According to rev-vdW-DF2, tetragonal BiClO has a mean atomic volume of 18.9 Å³ per atom. Experiment gives it a volume of 18.52 Å³/atom (diffraction).
At the DFT (r2SCAN) level, FeMn$_2$Si (F$\bar{4}$3m) (nonmagnetic calculation) shows a mean atomic volume of 10.4 Å³ per atom.
According to hybrid DFT (HSE06), AcAlF$_6$ (R$\bar{3}$m) has a mean atomic volume of 12.3 Å³ per atom.
According to r2SCAN+rVV10, F$_6$LiPdRu (P312) has a mean atomic volume of 11.8 Å³ per atom.
At the DFT (r2SCAN) level, Be$_{14}$Ni$_9$W$_6$ (Fm$\bar{3}$m) (nonmagnetic calculation) shows a mean atomic volume of 9.9 Å³ per atom.
At the DFT (PBE) level, Gd3In (Pm-3m) shows a mean atomic volume of 29.4 Å³ per atom.
At the r2SCAN+rVV10 level, ZrNbI5 (P-1) shows a mean atomic volume of 33.7 Å³ per atom.
According to r2SCAN+U, LiO$_4$TiV (Imma) has a mean atomic volume of 10.5 Å³ per atom.